PBE gives BBiO₃Sr₃ [P6₃/mmc, #194] a cell volume per atom of 22.0 Å³/atom.
r2SCAN+rVV10 gives niobium iodide (NbI₅) [I4, #79] a cell volume per atom of 41.5 Å³/atom. Experiment gives NbI5 (P-1) a volume of 37.95 Å³/atom (diffraction).